Calculated properties

| crystal | symmetry | case | observed | functional | calculated band gap E$_g$ [eV] |
|---|---|---|---|---|---|
| ordered SnTe$_{1.25}$S$_{0.25}$Se$_{0.5}$ | - | two-dimensional (2D) nanosheet | - | HSE06 | 0.00 |
| germanium | P6$_3$/mmc | (0001) surface, 12.4 Å film | - | LDA (VWN) | 0.00 |
| WC-type molybdenum mononitride | - | (11$\bar{2}$0) surface, 12.8 Å film | bulk MoN (P63mc): band gap 0 eV (a metal, no gap) | LDA | 0.00 |
| CaAlBSnO$_6$ | R3 | - | - | GW (G₀W₀@PBEsol) | 5.25 |
| InGaAlP3 | C2221 | (110) surface, 15.9 Å film | - | HSE06@PBE | 1.40 |
| R-niobium pentoxide | - | (100) surface, 19.4 Å film | bulk Nb2O5 (phase not stated): band gap 3.4 eV (approximate) | HSE06@PBE | 3.38 |
| arsenic pentafluoride | I4/m | - | - | PBE0 | 6.79 |
| rock-salt LuBi | Fm-3m | (001) surface, 6.1 Å film | bulk LuBi (Fm-3m): band gap 0 eV (metallic, no gap) | optB86b-vdW | 0.00 |